Relaxed structures from a DFT study of vanadium (V, which isn't a vacancy) on Sc's site in Sc2O3 (Ia-3)

They can include metastable forms and reference structures, such as a clean host or a free molecule. Learned potentials proposed many of the starting structures, and made any amorphous part.

A periodic cell (O48Sc31V, charge -4, atomic moments summing to 1.9 μB), relaxed in r2SCAN with forces of up to 0.16 eV/Å left:
80
Lattice="0 0 -9.8336 0 9.8336 0 9.8336 0 0" pbc="T T T"
Sc 4.898 0.038 -9.792
Sc 4.9 4.949 -9.827
Sc 9.789 4.932 -9.815
Sc 7.39 7.029 -9.789
Sc 2.491 7.786 -9.695
O 3.674 1.472 -9.132
O 1.303 6.228 -9.013
O 6.291 3.64 -8.91
O 8.46 8.554 -8.897
O 8.874 1.424 -8.58
O 0.925 3.539 -8.562
O 1.283 9.123 -8.595
O 3.604 4.039 -8.464
O 8.481 5.798 -8.472
O 5.82 6.327 -8.533
O 4.038 8.586 -8.459
O 6.228 0.966 -8.431
Sc 4.86 2.434 -7.745
Sc 0.225 7.542 -7.624
Sc 7.01 4.924 -7.37
Sc 2.083 4.996 -7.42
Sc 7.723 9.825 -7.383
V 2.541 9.277 -7.061
Sc 0.032 2.421 -7.042
Sc 4.808 7.369 -6.994
O 1.317 0.962 -6.361
O 8.529 3.939 -6.32
O 6.212 8.9 -6.329
O 4.032 1.443 -6.183
O 5.865 3.525 -6.207
O 3.604 5.719 -6.227
O 0.762 6.136 -6.244
O 8.798 8.404 -6.211
O 8.458 1.264 -5.889
O 1.398 3.599 -5.869
O 6.294 6.201 -5.842
O 3.731 8.456 -5.556
Sc 2.302 7.1 -5.123
Sc 4.962 0.042 -4.957
Sc 2.483 2.082 -4.971
Sc 7.378 2.781 -4.953
Sc 0.148 9.69 -5.044
Sc 4.9 4.927 -4.891
Sc 9.829 4.853 -4.915
Sc 7.363 7.717 -4.915
O 6.352 1.297 -3.958
O 3.512 3.619 -3.966
O 8.419 6.171 -3.968
O 1.417 8.512 -3.857
O 0.97 1.369 -3.66
O 8.863 3.484 -3.638
O 1.269 5.841 -3.564
O 4.028 6.279 -3.571
O 5.893 8.453 -3.602
O 3.656 0.949 -3.511
O 6.212 3.954 -3.512
O 8.562 8.851 -3.519
Sc 4.918 2.461 -2.802
Sc 0.009 7.367 -2.792
Sc 7.707 4.913 -2.461
Sc 2.81 4.968 -2.486
Sc 7.047 9.822 -2.468
Sc 2.121 9.831 -2.449
Sc 0.019 2.452 -2.153
Sc 4.905 7.397 -2.102
O 8.541 0.979 -1.443
O 1.271 4.003 -1.434
O 6.206 5.866 -1.384
O 3.638 8.912 -1.362
O 5.889 1.412 -1.306
O 3.987 3.588 -1.324
O 8.865 6.314 -1.292
O 0.93 8.439 -1.281
O 1.382 1.324 -0.986
O 8.424 3.626 -0.972
O 3.526 6.245 -0.907
O 6.333 8.555 -0.926
Sc 9.814 0.007 -0.051
Sc 7.367 2.128 -0.011
Sc 2.457 2.846 -0.029

A periodic cell (O48Sc31V, charge -4, atomic moments summing to 3.4 μB), relaxed in r2SCAN with forces of up to 0.15 eV/Å left:
80
Lattice="0 0 -9.8336 0 9.8336 0 9.8336 0 0" pbc="T T T"
Sc 4.887 0.018 -9.774
Sc 4.902 4.946 -9.828
Sc 9.82 4.949 -9.817
Sc 7.393 7.026 -9.804
Sc 2.46 7.793 -9.796
O 3.654 1.431 -9.107
O 6.295 3.644 -8.911
O 1.401 6.237 -8.91
O 8.455 8.554 -8.897
O 8.881 1.417 -8.574
O 0.921 3.534 -8.563
O 1.274 9.067 -8.599
O 3.606 4.022 -8.456
O 8.534 5.83 -8.45
O 5.841 6.329 -8.536
O 3.95 8.465 -8.462
O 6.217 0.947 -8.424
Sc 4.867 2.431 -7.75
Sc 0.175 7.517 -7.64
Sc 2.065 4.909 -7.383
Sc 7.023 4.923 -7.376
Sc 7.736 9.832 -7.383
V 2.536 9.313 -7.057
Sc 0.012 2.42 -7.033
Sc 4.892 7.394 -6.978
O 1.3 0.97 -6.361
O 8.535 3.946 -6.326
O 3.59 5.818 -6.314
O 6.223 8.905 -6.331
O 4.035 1.442 -6.19
O 5.851 3.541 -6.218
O 0.8 6.136 -6.23
O 8.818 8.401 -6.205
O 8.45 1.264 -5.876
O 1.395 3.595 -5.856
O 6.3 6.205 -5.845
O 3.738 8.459 -5.585
Sc 2.326 7.085 -5.075
Sc 2.487 2.067 -4.969
Sc 0.136 9.71 -5.034
Sc 4.954 0.046 -4.949
Sc 7.363 2.795 -4.947
Sc 4.887 4.931 -4.918
Sc 9.819 4.861 -4.907
Sc 7.372 7.73 -4.9
O 6.354 1.3 -3.955
O 3.512 3.625 -3.991
O 8.418 6.178 -3.976
O 1.419 8.522 -3.878
O 0.961 1.381 -3.662
O 8.856 3.483 -3.636
O 1.269 5.84 -3.552
O 4.003 6.295 -3.614
O 5.888 8.448 -3.607
O 3.653 0.946 -3.512
O 6.193 3.981 -3.523
O 8.566 8.872 -3.516
Sc 4.922 2.462 -2.807
Sc 0 7.369 -2.812
Sc 2.111 0.014 -2.456
Sc 7.715 4.914 -2.458
Sc 2.817 4.957 -2.494
Sc 7.033 9.827 -2.459
Sc 0.012 2.461 -2.14
Sc 4.913 7.395 -2.113
O 8.539 0.982 -1.438
O 1.278 4.014 -1.422
O 6.201 5.863 -1.389
O 3.636 8.913 -1.374
O 5.868 1.403 -1.288
O 3.986 3.576 -1.315
O 8.888 6.32 -1.286
O 0.923 8.438 -1.295
O 1.384 1.32 -0.978
O 8.431 3.646 -0.943
O 3.516 6.237 -0.93
O 6.326 8.55 -0.917
Sc 9.813 0.015 -0.043
Sc 7.368 2.121 -0.013
Sc 2.46 2.834 -0.029

A periodic cell (O48Sc31V, charge -1, atomic moments summing to 2.7 μB), relaxed in r2SCAN with forces of up to 0.14 eV/Å left:
80
Lattice="0 0 -9.8336 0 9.8336 0 9.8336 0 0" pbc="T T T"
Sc 0.022 0.003 -9.816
Sc 4.896 0.003 -9.812
Sc 2.457 2.805 -9.828
Sc 4.911 4.921 -9.83
Sc 7.371 7.03 -9.829
Sc 2.465 7.75 -9.808
O 3.535 1.318 -8.962
O 6.304 3.626 -8.9
O 1.397 6.203 -8.899
O 8.44 8.55 -8.896
O 4.004 8.434 -8.551
O 8.89 1.396 -8.547
O 0.928 3.533 -8.548
O 5.855 6.309 -8.543
O 1.286 8.883 -8.461
O 6.209 0.939 -8.443
O 3.621 3.985 -8.443
O 8.543 5.859 -8.444
Sc 4.892 2.434 -7.73
Sc 0.024 7.395 -7.732
V 2.834 0.003 -7.378
Sc 7.725 -0.001 -7.378
Sc 2.102 4.917 -7.378
Sc 7.02 4.918 -7.377
Sc 0.023 2.438 -7.024
Sc 4.889 7.401 -7.023
O 1.286 0.948 -6.293
O 8.543 3.976 -6.31
O 3.621 5.848 -6.313
O 6.209 8.894 -6.313
O 4.003 1.401 -6.203
O 5.854 3.527 -6.211
O 0.928 6.302 -6.208
O 8.89 8.437 -6.207
O 8.441 1.284 -5.86
O 1.396 3.63 -5.857
O 6.304 6.207 -5.854
O 3.534 8.516 -5.792
Sc 2.464 2.085 -4.946
Sc 7.37 2.803 -4.928
Sc 4.911 4.914 -4.925
Sc 9.831 4.913 -4.92
Sc 2.458 7.028 -4.928
Sc 7.371 7.73 -4.918
Sc 0.023 9.83 -4.937
Sc 4.896 9.83 -4.944
O 6.311 1.29 -3.978
O 3.522 3.626 -3.983
O 8.437 6.204 -3.98
O 1.385 8.538 -3.968
O 0.936 1.392 -3.63
O 8.887 3.522 -3.633
O 3.979 6.3 -3.625
O 5.857 8.439 -3.628
O 3.624 0.938 -3.525
O 6.204 3.98 -3.529
O 1.28 5.853 -3.522
O 8.543 8.893 -3.527
Sc 4.913 2.453 -2.816
Sc 9.83 7.38 -2.807
Sc 2.101 0.002 -2.461
Sc 7.023 0.001 -2.46
Sc 2.804 4.915 -2.461
Sc 7.723 4.917 -2.461
Sc 9.83 2.455 -2.115
Sc 4.912 7.381 -2.106
O 8.543 0.942 -1.393
O 1.279 3.981 -1.4
O 6.204 5.854 -1.393
O 3.623 8.897 -1.397
O 5.857 1.396 -1.293
O 3.98 3.532 -1.296
O 8.888 6.311 -1.289
O 0.937 8.443 -1.292
O 1.383 1.294 -0.953
O 8.436 3.63 -0.943
O 3.521 6.208 -0.94
O 6.31 8.543 -0.944
Sc 7.372 2.104 -0.003
Sc 9.831 4.921 0

A periodic cell (O48Sc31V, charge +1, atomic moments summing to 0.9 μB), relaxed in r2SCAN with forces of up to 0.19 eV/Å left:
80
Lattice="0 0 -9.8336 0 9.8336 0 9.8336 0 0" pbc="T T T"
Sc 7.375 2.113 -9.83
Sc 2.425 2.811 -9.832
Sc 4.912 4.907 -9.83
Sc 7.384 7.036 -9.827
Sc 2.48 7.732 -9.831
Sc 4.926 9.817 -9.827
O 6.305 3.628 -8.891
O 1.397 6.229 -8.888
O 8.489 8.558 -8.895
O 3.374 1.185 -8.739
O 0.928 3.538 -8.552
O 5.844 6.32 -8.551
O 8.894 1.395 -8.543
O 3.98 8.479 -8.533
O 6.185 0.945 -8.442
O 3.621 3.935 -8.436
O 8.543 5.872 -8.431
O 1.395 8.956 -8.378
Sc 4.916 2.452 -7.695
Sc 0.012 7.372 -7.721
V 2.795 0 -7.375
Sc 7.723 -0.001 -7.379
Sc 2.107 4.917 -7.378
Sc 7.024 4.917 -7.378
Sc 4.914 7.382 -7.057
Sc 0.011 2.462 -7.036
O 1.394 0.88 -6.376
O 8.543 3.963 -6.322
O 3.62 5.897 -6.321
O 6.186 8.887 -6.314
O 3.98 1.354 -6.219
O 5.844 3.516 -6.203
O 0.927 6.295 -6.204
O 8.893 8.439 -6.213
O 3.374 8.648 -6.012
O 8.488 1.276 -5.862
O 1.396 3.606 -5.868
O 6.306 6.205 -5.864
Sc 4.928 0.017 -4.929
Sc 2.479 2.103 -4.923
Sc 7.383 2.797 -4.929
Sc 4.912 4.929 -4.925
Sc 9.828 4.903 -4.921
Sc 2.425 7.019 -4.925
Sc 7.374 7.72 -4.925
Sc 0.014 9.807 -4.917
O 6.307 1.28 -3.997
O 3.526 3.632 -3.982
O 8.444 6.205 -3.977
O 1.41 8.537 -3.972
O 0.947 1.39 -3.66
O 8.887 3.518 -3.634
O 3.964 6.325 -3.639
O 5.849 8.441 -3.634
O 3.634 0.928 -3.537
O 6.202 3.974 -3.534
O 1.285 5.856 -3.536
O 8.551 8.898 -3.531
Sc 4.912 2.455 -2.812
Sc 0 7.378 -2.796
Sc 2.112 0.001 -2.463
Sc 7.023 0.001 -2.46
Sc 2.799 4.915 -2.461
Sc 7.718 4.918 -2.46
Sc 0.001 2.457 -2.126
Sc 4.911 7.379 -2.11
O 8.552 0.938 -1.391
O 1.285 3.978 -1.385
O 6.201 5.86 -1.387
O 3.632 8.907 -1.385
O 5.848 1.395 -1.286
O 3.965 3.508 -1.282
O 8.888 6.316 -1.288
O 0.948 8.445 -1.262
O 1.41 1.295 -0.952
O 8.443 3.629 -0.946
O 3.525 6.203 -0.941
O 6.306 8.553 -0.924
Sc 0.013 0.026 -0.004
Sc 9.827 4.93 0.001

A periodic cell (O96Sc63V, charge +2), relaxed in r2SCAN:
160
Lattice="-9.8336 -9.8336 0 -9.8336 0 -9.8336 0 -9.8336 -9.8336" pbc="T T T"
O -11.16 -11.118 -18.724
O -13.809 -13.362 -18.379
O -16.043 -15.751 -18.275
Sc -12.643 -14.752 -17.207
Sc -11.928 -9.832 -17.209
Sc -14.75 -12.292 -16.861
Sc -9.846 -7.346 -16.88
O -8.408 -9.007 -16.261
O -16.038 -13.822 -16.15
O -15.729 -18.352 -16.091
O -13.448 -10.776 -16.147
O -13.832 -16.173 -16.032
O -10.761 -11.231 -16.036
O -18.277 -16.089 -15.707
O -13.356 -13.473 -15.687
O -11.159 -8.546 -15.693
Sc -17.21 -12.645 -14.753
Sc -12.295 -11.952 -14.752
Sc -14.717 -19.646 -14.736
Sc -12.282 -16.862 -14.749
Sc -14.751 -14.746 -14.746
Sc -9.839 -9.869 -14.733
Sc -7.349 -7.728 -14.744
Sc -9.829 -4.92 -14.747
O -13.364 -18.388 -13.828
O -16.147 -16.051 -13.818
O -11.223 -13.463 -13.809
O -8.415 -11.124 -13.821
O -13.343 -8.544 -13.816
O -10.772 -16.15 -13.461
O -15.689 -13.362 -13.461
O -13.799 -11.229 -13.459
O -8.88 -8.443 -13.511
O -10.77 -6.312 -13.469
O -13.462 -15.697 -13.357
O -18.379 -13.818 -13.358
O -8.538 -13.814 -13.364
O -11.104 -10.768 -13.363
O -6.193 -8.902 -13.375
Sc -14.744 -17.204 -12.633
Sc -9.83 -12.3 -12.634
Sc -16.861 -14.75 -12.292
Sc -11.945 -14.75 -12.292
Sc -12.637 -9.825 -12.3
Sc -7.714 -9.835 -12.284
Sc -2.803 -9.842 -12.285
Sc -11.939 -4.916 -12.292
Sc -9.83 -17.2 -11.95
Sc -14.744 -12.296 -11.952
Sc -9.829 -7.373 -11.954
Sc -4.916 -12.293 -11.934
O -11.104 -18.731 -11.22
O -8.537 -15.687 -11.22
O -13.463 -13.804 -11.229
O -16.026 -10.764 -11.21
O -6.197 -10.769 -11.226
O -11.123 -8.888 -11.235
O -8.544 -5.851 -11.226
O -10.772 -13.349 -11.123
O -18.714 -11.224 -11.073
O -8.889 -11.224 -11.129
O -13.828 -8.445 -11.114
O -3.963 -8.438 -11.126
O -5.854 -6.304 -11.123
O -10.771 -3.519 -11.116
O -11.223 -16.036 -10.776
O -6.303 -13.468 -10.771
O -16.147 -13.448 -10.766
O -13.365 -11.111 -10.758
O -3.509 -11.121 -10.769
O -8.437 -8.54 -10.791
O -11.219 -6.203 -10.772
Sc -9.839 -19.631 -9.851
Sc -7.415 -16.839 -9.844
Sc -9.842 -14.735 -9.835
Sc -12.283 -12.637 -9.835
Sc -17.183 -11.939 -9.841
Sc -7.371 -11.94 -9.83
Sc -14.717 -9.853 -9.849
Sc -9.831 -9.832 -9.837
Sc -4.913 -9.83 -9.827
Sc -12.284 -7.719 -9.838
Sc -2.461 -7.714 -9.833
Sc -7.376 -7.022 -9.832
Sc -14.745 -4.922 -9.833
Sc -9.829 -4.913 -9.838
Sc -4.917 -4.92 -9.839
Sc -12.286 -2.806 -9.831
O -8.435 -13.464 -8.893
O -11.23 -11.115 -8.896
O -6.306 -8.54 -8.897
O -13.358 -6.211 -8.886
O -3.523 -6.192 -8.898
O -8.444 -3.578 -8.877
O -16.305 -8.679 -8.698
O -8.906 -16.132 -8.556
O -13.834 -13.326 -8.553
O -5.851 -11.224 -8.545
O -15.73 -11.146 -8.494
O -10.784 -8.439 -8.545
O -0.928 -8.434 -8.548
O -8.894 -6.294 -8.544
O -11.131 -13.802 -8.445
O -8.545 -10.771 -8.444
O -13.494 -8.892 -8.443
O -3.615 -8.89 -8.437
O -6.204 -5.842 -8.434
O -11.117 -3.971 -8.423
O -8.408 -0.827 -8.324
Sc -9.831 -12.287 -7.724
Sc -14.732 -7.366 -7.703
Sc -4.917 -7.373 -7.724
Sc -9.847 -2.487 -7.704
Sc -7.723 -14.752 -7.377
V -16.88 -9.833 -7.376
Sc -11.946 -9.832 -7.376
Sc -7.022 -9.832 -7.375
Sc -7.723 -4.915 -7.374
Sc -2.81 -4.913 -7.378
Sc -9.831 -7.378 -7.027
Sc -4.899 -2.465 -7.048
O -13.493 -10.774 -6.308
O -8.545 -8.896 -6.308
O -11.13 -5.862 -6.307
O -1.283 -5.859 -6.33
O -6.21 -3.914 -6.309
O -8.894 -13.373 -6.207
O -10.783 -11.225 -6.205
O -5.85 -8.44 -6.205
O -3.974 -6.303 -6.206
O -8.906 -3.535 -6.196
O -6.47 -1.153 -6.052
O -6.306 -11.126 -5.853
O -11.229 -8.55 -5.855
O -8.435 -6.203 -5.858
O -3.524 -3.621 -5.867
Sc -12.284 -11.946 -4.914
Sc -9.831 -9.834 -4.914
Sc -4.913 -9.836 -4.924
Sc -7.371 -7.726 -4.92
Sc -2.452 -7.026 -4.919
Sc -9.842 -4.932 -4.916
Sc -4.912 -4.91 -4.918
Sc -7.416 -2.828 -4.907
O -8.437 -11.127 -3.96
O -6.304 -6.198 -3.979
O -1.386 -3.629 -3.979
O -8.889 -8.443 -3.622
O -5.865 -3.499 -3.64
O -3.995 -1.388 -3.637
O -11.122 -10.777 -3.515
O -6.198 -8.897 -3.524
O -3.625 -5.851 -3.531
Sc -9.829 -12.294 -2.797
Sc -4.915 -7.372 -2.817
Sc -7.714 -9.833 -2.467
Sc -7.013 -4.916 -2.458
O -3.625 -3.983 -1.387
O -5.864 -6.333 -1.276
O -8.413 -8.543 -0.93

A periodic cell (O96Sc63V, atomic moments summing to 1.9 μB), relaxed in r2SCAN with forces of up to 0.10 eV/Å left:
160
Lattice="-9.8336 -9.8336 0 -9.8336 0 -9.8336 0 -9.8336 -9.8336" pbc="T T T"
Sc -19.651 -19.656 -19.658
O -11.203 -11.119 -18.727
O -13.81 -13.356 -18.378
O -16.04 -15.698 -18.276
Sc -12.646 -14.755 -17.21
Sc -11.933 -9.831 -17.209
Sc -14.749 -12.291 -16.855
Sc -9.818 -7.381 -16.868
O -8.503 -8.918 -16.173
O -15.69 -18.295 -16.051
O -16.04 -13.812 -16.145
O -13.456 -10.77 -16.144
O -13.817 -16.149 -16.037
O -10.77 -11.228 -16.036
O -18.272 -16.05 -15.693
O -13.356 -13.463 -15.69
O -11.201 -8.546 -15.689
Sc -12.293 -16.858 -14.751
Sc -17.209 -12.645 -14.75
Sc -9.817 -9.844 -14.758
Sc -7.362 -7.74 -14.763
Sc -9.832 -4.92 -14.752
Sc -14.75 -14.751 -14.75
Sc -12.293 -11.942 -14.749
Sc -14.748 -9.833 -14.75
O -13.361 -18.38 -13.82
O -16.142 -16.042 -13.814
O -11.225 -13.461 -13.811
O -8.436 -11.125 -13.808
O -13.351 -8.545 -13.814
O -10.772 -16.145 -13.46
O -15.689 -13.357 -13.46
O -13.812 -11.228 -13.46
O -8.893 -8.443 -13.474
O -10.77 -6.31 -13.462
O -13.461 -15.69 -13.356
O -18.378 -13.814 -13.357
O -8.542 -13.811 -13.363
O -11.117 -10.77 -13.362
O -6.205 -8.9 -13.361
Sc -14.751 -17.213 -12.647
Sc -9.83 -12.292 -12.642
Sc -16.856 -14.75 -12.291
Sc -11.94 -14.749 -12.291
Sc -12.645 -9.836 -12.289
Sc -7.725 -9.834 -12.293
Sc -2.811 -9.833 -12.298
Sc -11.937 -4.916 -12.291
Sc -9.829 -17.209 -11.941
Sc -14.753 -12.289 -11.937
Sc -4.915 -12.292 -11.938
Sc -9.831 -7.375 -11.944
O -11.116 -18.732 -11.223
O -8.541 -15.69 -11.22
O -13.462 -13.811 -11.227
O -16.038 -10.768 -11.223
O -6.204 -10.772 -11.225
O -11.123 -8.894 -11.228
O -8.544 -5.854 -11.225
O -10.772 -13.354 -11.122
O -18.728 -11.225 -11.109
O -8.894 -11.226 -11.12
O -13.816 -8.44 -11.121
O -3.976 -8.442 -11.125
O -5.854 -6.309 -11.124
O -10.77 -3.522 -11.12
O -11.223 -16.039 -10.774
O -16.143 -13.458 -10.767
O -6.308 -13.463 -10.771
O -13.361 -11.122 -10.766
O -3.518 -11.122 -10.772
O -8.439 -8.544 -10.776
O -11.224 -6.204 -10.772
Sc -7.378 -16.871 -9.824
Sc -9.834 -14.747 -9.835
Sc -12.294 -12.641 -9.832
Sc -17.197 -11.926 -9.819
Sc -7.374 -11.94 -9.832
Sc -14.76 -9.835 -9.82
Sc -9.833 -9.832 -9.834
Sc -4.915 -9.833 -9.835
Sc -12.293 -7.725 -9.834
Sc -2.457 -7.725 -9.838
Sc -7.375 -7.023 -9.835
Sc -14.748 -4.92 -9.831
Sc -9.832 -4.913 -9.832
Sc -4.917 -4.916 -9.834
Sc -12.286 -2.808 -9.83
O -8.44 -13.461 -8.895
O -11.227 -11.12 -8.894
O -6.308 -8.544 -8.896
O -13.358 -6.208 -8.896
O -3.523 -6.205 -8.897
O -8.439 -3.618 -8.891
O -16.189 -8.584 -8.837
O -8.896 -16.142 -8.55
O -13.819 -13.352 -8.547
O -15.691 -11.204 -8.533
O -5.853 -11.225 -8.543
O -10.773 -8.44 -8.545
O -0.936 -8.436 -8.548
O -8.895 -6.307 -8.545
O -11.124 -13.809 -8.441
O -8.543 -10.771 -8.439
O -13.468 -8.894 -8.442
O -3.623 -8.896 -8.442
O -6.205 -5.855 -8.44
O -11.118 -3.972 -8.434
O -8.503 -0.915 -8.41
Sc -9.833 -12.291 -7.726
Sc -14.759 -7.388 -7.717
Sc -4.914 -7.374 -7.729
Sc -9.819 -2.452 -7.717
Sc -7.726 -14.753 -7.377
V -16.875 -9.833 -7.376
Sc -11.944 -9.831 -7.375
Sc -7.022 -9.832 -7.374
Sc -7.726 -4.915 -7.375
Sc -2.812 -4.913 -7.375
Sc -9.833 -7.375 -7.024
Sc -4.928 -2.445 -7.033
O -13.467 -10.773 -6.31
O -8.543 -8.895 -6.309
O -11.123 -5.856 -6.311
O -1.283 -5.86 -6.317
O -6.207 -3.969 -6.31
O -8.895 -13.362 -6.207
O -10.774 -11.225 -6.206
O -5.851 -8.439 -6.206
O -3.975 -6.311 -6.206
O -8.897 -3.527 -6.202
O -6.309 -11.122 -5.853
O -11.225 -8.545 -5.855
O -8.439 -6.206 -5.855
O -3.525 -3.626 -5.857
O -6.358 -1.248 -5.914
Sc -12.295 -11.942 -4.919
Sc -14.761 -9.832 -4.932
Sc -9.833 -9.835 -4.917
Sc -7.372 -7.726 -4.916
Sc -2.451 -7.024 -4.919
Sc -9.835 -4.92 -4.916
Sc -4.914 -4.913 -4.919
Sc -7.378 -2.798 -4.929
O -8.441 -11.125 -3.975
O -6.308 -6.203 -3.977
O -1.391 -3.628 -3.979
O -8.893 -8.443 -3.63
O -5.859 -3.514 -3.633
O -3.984 -1.396 -3.631
O -11.122 -10.774 -3.524
O -6.205 -8.896 -3.525
O -3.624 -5.855 -3.525
Sc -9.832 -12.292 -2.805
Sc -4.914 -7.376 -2.812
Sc -7.725 -9.836 -2.457
Sc -7.024 -4.916 -2.458
O -3.625 -3.979 -1.391
O -5.857 -6.318 -1.284
O -8.435 -8.545 -0.942

A periodic cell (O96Sc63V, charge -1, atomic moments summing to 2.7 μB), relaxed in r2SCAN:
160
Lattice="-9.8336 -9.8336 0 -9.8336 0 -9.8336 0 -9.8336 -9.8336" pbc="T T T"
O -11.229 -11.119 -18.728
O -13.813 -13.352 -18.377
O -16.041 -15.671 -18.271
Sc -12.645 -14.752 -17.215
Sc -11.938 -9.833 -17.209
Sc -14.749 -12.29 -16.854
Sc -9.808 -7.392 -16.857
O -16.04 -13.806 -16.143
O -13.464 -10.768 -16.143
O -8.547 -8.881 -16.125
O -15.662 -18.264 -16.033
O -13.809 -16.136 -16.042
O -10.78 -11.229 -16.038
O -18.263 -16.027 -15.69
O -13.357 -13.458 -15.692
O -11.228 -8.547 -15.689
Sc -12.299 -16.857 -14.753
Sc -19.664 -14.753 -14.752
Sc -14.751 -14.752 -14.753
Sc -17.208 -12.644 -14.75
Sc -9.812 -9.836 -14.768
Sc -7.369 -7.746 -14.775
Sc -9.836 -14.753 -14.748
Sc -12.292 -11.936 -14.749
O -13.351 -18.375 -13.807
O -16.14 -16.039 -13.812
O -11.232 -13.462 -13.813
O -8.449 -11.129 -13.797
O -13.357 -8.546 -13.816
O -10.778 -16.145 -13.462
O -15.689 -13.353 -13.462
O -13.819 -11.225 -13.463
O -8.895 -8.446 -13.451
O -10.766 -6.312 -13.46
O -13.463 -15.687 -13.358
O -18.374 -13.812 -13.355
O -11.127 -10.775 -13.356
O -6.206 -8.898 -13.354
O -8.556 -13.82 -13.349
Sc -14.753 -17.214 -12.649
Sc -9.838 -12.291 -12.643
Sc -16.848 -14.751 -12.291
Sc -11.943 -14.75 -12.291
Sc -12.643 -9.836 -12.29
Sc -7.727 -9.836 -12.296
Sc -2.81 -9.833 -12.295
Sc -11.934 -4.917 -12.291
Sc -9.837 -17.211 -11.941
Sc -14.753 -12.288 -11.934
Sc -4.913 -12.294 -11.942
Sc -9.828 -7.379 -11.939
O -11.126 -18.725 -11.229
O -8.554 -15.683 -11.233
O -13.464 -13.816 -11.226
O -16.039 -10.77 -11.23
O -6.204 -10.773 -11.226
O -11.117 -8.898 -11.226
O -8.539 -5.857 -11.227
O -10.778 -13.355 -11.12
O -18.728 -11.223 -11.132
O -8.897 -11.23 -11.116
O -13.799 -8.435 -11.128
O -3.984 -8.445 -11.122
O -5.853 -6.314 -11.121
O -10.767 -3.521 -11.122
O -11.231 -16.038 -10.771
O -16.139 -13.462 -10.77
O -6.313 -13.457 -10.769
O -13.351 -11.126 -10.778
O -3.523 -11.122 -10.769
O -8.436 -8.547 -10.767
O -11.223 -6.204 -10.773
Sc -7.375 -16.86 -9.825
Sc -9.836 -14.749 -9.835
Sc -12.3 -12.644 -9.83
Sc -17.203 -11.922 -9.807
Sc -7.375 -11.937 -9.833
Sc -19.645 -9.831 -9.816
Sc -14.766 -9.827 -9.809
Sc -9.832 -9.834 -9.832
Sc -4.917 -9.837 -9.835
Sc -12.292 -7.726 -9.835
Sc -2.458 -7.732 -9.837
Sc -7.373 -7.025 -9.834
Sc -9.83 -4.915 -9.832
Sc -4.917 -4.915 -9.83
Sc -12.286 -2.808 -9.83
O -16.13 -8.513 -8.959
O -8.444 -13.455 -8.899
O -11.226 -11.122 -8.896
O -6.31 -8.548 -8.896
O -13.356 -6.203 -8.904
O -3.523 -6.21 -8.894
O -8.431 -3.641 -8.894
O -8.903 -16.13 -8.545
O -13.81 -13.367 -8.541
O -15.662 -11.235 -8.55
O -5.855 -11.226 -8.541
O -10.765 -8.439 -8.545
O -0.946 -8.437 -8.546
O -8.897 -6.317 -8.546
O -8.547 -0.954 -8.458
O -11.123 -13.809 -8.436
O -8.542 -10.77 -8.437
O -13.447 -8.893 -8.44
O -3.631 -8.899 -8.441
O -6.205 -5.861 -8.44
O -11.121 -3.979 -8.446
Sc -9.834 -12.29 -7.728
Sc -14.771 -7.399 -7.732
Sc -4.914 -7.377 -7.73
Sc -9.809 -2.442 -7.726
Sc -7.729 -14.746 -7.379
V -16.832 -9.833 -7.375
Sc -11.937 -9.832 -7.375
Sc -7.021 -9.833 -7.374
Sc -7.729 -4.922 -7.372
Sc -2.811 -4.916 -7.37
Sc -9.833 -7.377 -7.022
Sc -4.938 -2.434 -7.019
O -13.446 -10.774 -6.311
O -8.542 -8.898 -6.312
O -11.122 -5.857 -6.316
O -1.286 -5.853 -6.304
O -6.208 -3.995 -6.312
O -8.897 -13.352 -6.205
O -10.765 -11.227 -6.205
O -5.853 -8.439 -6.207
O -3.977 -6.316 -6.207
O -8.903 -3.54 -6.205
O -6.311 -11.12 -5.853
O -11.224 -8.544 -5.854
O -8.443 -6.213 -5.85
O -3.522 -3.631 -5.848
O -6.296 -1.321 -5.791
Sc -12.292 -11.941 -4.917
Sc -14.767 -9.84 -4.942
Sc -9.832 -9.834 -4.917
Sc -4.916 -9.831 -4.915
Sc -7.374 -7.731 -4.915
Sc -2.451 -7.025 -4.919
Sc -4.917 -4.917 -4.917
Sc -7.376 -2.808 -4.926
O -8.438 -11.122 -3.983
O -6.312 -6.21 -3.979
O -1.39 -3.629 -3.978
O -8.897 -8.44 -3.634
O -5.851 -3.534 -3.622
O -3.968 -1.4 -3.623
O -11.118 -10.769 -3.525
O -6.204 -8.895 -3.524
O -3.622 -5.856 -3.522
Sc -9.829 -12.289 -2.811
Sc -4.912 -7.375 -2.808
Sc -7.726 -9.834 -2.454
Sc -7.027 -4.917 -2.458
O -3.623 -3.979 -1.395
O -5.85 -6.3 -1.294
O -8.447 -8.54 -0.954
Sc -4.917 -4.916 0
